Computed values

According to DFT (LDA), nickel has an average volume per atom of 10.0 Å^3/atom. When Ni (Fm-3m) is measured, the volume is 10.94 Å³/atom (diffraction).
At the DFT (PBEsol) level, Mo3CrN4 [P-6m2] (+1.6% biaxial strain in (0001), no Poisson relaxation) shows a calculated band-gap energy of 0.00 eV.